First-principles data

According to SCAN, CsIO3 [#160] has an average volume per atom of 20 Å3/atom. Measurements on it find a volume of 20.37 Å³/atom (296 K, diffraction).
At the revPBE+D3 level, cubic Rb2S shows an average volume per atom of 39 Å3/atom. As measured, it has a volume of 37.31 Å³/atom (diffraction).
At the GGA-PBEsol level, thortveitite-type Mn2P2O7 [#12] shows an ε_inf of 3.56.
At the revPBE level, LaB6 [#221] shows a shear modulus (isotropic average) of 125 GPa, a tensile modulus (isotropic) of 301 GPa, a Poisson's ratio of a randomly oriented polycrystal of 0.203, a c11 of 458 GPa, a c12 of 24.0 GPa and a c13 of 24.0 GPa. When it is measured, the Young's modulus is 400 GPa, the Poisson's ratio is 0.2, the C11 is 453 GPa and the C12 is 18.2 GPa (single crystal, 300 K, sound velocity).
According to r2SCAN+D3, CsCl-type YMg has a c33 of 60.2 GPa, a c44 of 44.9 GPa and a c66 of 44.9 GPa. Experimentally, it has a C44 of 39 GPa.
At the PET-MAD (a learned potential that was trained on r2SCAN), at its own relaxed structure and not DFT's level, B2 RhGa shows an average volume per atom of 13 Å3/atom. Experiment gives it a volume of 13.55 Å³/atom (diffraction).
At the r2SCAN0 level, CaFe2O4-type SrIn2O4 shows an average volume per atom of 13 Å3/atom. Experimentally, it has a volume of 13.10 Å³/atom (diffraction).
At the HSE06+D3 level, double perovskite Ba2CoWO6 shows a formation energy of -2.6 eV atom⁻¹.